DFT results

According to rigid-ion Morse (force field), rock-salt burnt lime (No. 225) has a cell volume per atom of 13.6 Å3/atom. Experimentally, it has a volume of 13.94 Å³/atom (298 K, diffraction).
According to MACE-MPA-0 (machine-learned potential), Ti2AgAu (No. 10) (2 + 2 superlattice) has a cell volume per atom of 17.1 Å3/atom.
According to SOGGA, Hf2AuIn (No. 139) has a cell volume per atom of 19.3 Å3/atom.
According to DFT (r2SCAN), Pd6AlIn (R-3m) (2 + 2 superlattice) has a cell volume per atom of 15.3 Å3/atom.